Computed values

Al1 La2 Te1 (R-3m) by WC -> density of electronic states g(E) within roughly 0.2 eV on either side of the Fermi level 0.639 states/eV per atom, mean Fermi speed 3.548 10⁵ m/s
Be1 Cu4 Ge2 Se6 Te2 Zn1 (Pm), under biaxial strain of -1.6% in the (001) plane by r2SCAN meta-GGA -> distance from copper to the furthest atom in its first coordination sphere 2.524 Å, ε_zz (z normal to the (001) plane) 1.045 %
Ga1 S1 (R-3m), under biaxial strain of -1% in the (10-10) plane by MN12-SX -> calculated band gap 2.5 eV; vs experiment: Ga1 S1 (3-layer polytype, R-3m): band gap 2.55 eV (film, room-temperature photoluminescence)
PbVS3 (Cmc21), spins ferromagnetic by r2SCAN meta-GGA -> largest local spin magnetic moment μ_spin 1.006 Bohr magnetons